Computed values

* Fe<sub>3</sub>Ru<sub>3</sub>TiHf<sub>2</sub>Ge<sub>3</sub> in Imm2: B1WC calculated band gap 1.12 eV
* Mg2ZnC3N6 in C2/m, at 4 GPa: HSE06 calculated band gap 4.38 eV
* AuCa<sub>2</sub>N in R3m: optB86b-vdW calculated band gap 0.66 eV
* In<sub>3</sub>AuSc<sub>4</sub> in P4/mmm: HSE06 calculated band gap 0.00 eV
* SnCu<sub>3</sub> in Immm: HSE06 calculated band gap 0.00 eV [measured: SnCu3 (Cmcm): band gap = 0 eV (metallic, no gap)]
* Cs3RbAuI2Cl in Pm: HSE06 calculated band gap 4.03 eV
* BiCa<sub>4</sub>SeSI in I-4m2: HISS+SOC calculated band gap 1.57 eV
* ScW5 in P2/m: WC calculated band gap 0.00 eV